Simulation summary

At the DFT (r2SCAN) level, AuCoSnF7 [Cmcm] shows a net magnetic moment μ of 0.00 μB/atom.
At the LAK level, orthorhombic ordered Hf0.5Ti0.5NbO4 [Cmm2, orthorhombic] ((010) biaxial strain, ε = +3%) shows a max. atomic spin moment ms of 0.711 μB.
At the PET-MAD-S 1.6 (machine-learned potential) level, CsRbI8 [Pc] shows an incompressibility of 7 GPa.
At the MACE-MPA-0 (machine-learned potential) level, monoclinic Ag3In4Sn [Pm, monoclinic] (-1% uniaxial strain parallel to [001]) shows an energy relative to the unstrained structure of 0.136 meV per atom and a uniaxial stress (tension positive) of -0.177 GPa.
At the DFT-PBE level, EuTe [Fm-3m] shows a net magnetic moment μ of 3.49 μB/atom.
At the Stillinger-Weber (force field) level, monoclinic ordered Cd0.75Zn0.25S0.25Se0.75 [Cm, monoclinic] shows an atomic volume of 25.6 A^3/atom.
According to DFT-PBEsol, tetragonal B2CNi2Pr [I4/mmm, tetragonal] ((110) biaxial strain, ε = +1.2%) has a length of lattice vector a of 3.600 Å, a c lattice constant of 10.19 Å, a ρ of 7.343 g/cm3, an avg. NN distance rNN of 1.865 Å, a distance from boron to the closest atom in its first coordination shell of 1.502 Å and a longest B–X distance (X = first-shell neighbor) of 1.502 Å. Experimentally, unstrained B2CNi2Pr (I4/mmm) has a = 3.712, c = 10.036 Å (diffraction).
At the DFT (LDA) level, monoclinic Cd3S2Se [Cm, monoclinic] ((100) biaxial strain, ε = -1.5%) shows a me* of 0.08 mₑ.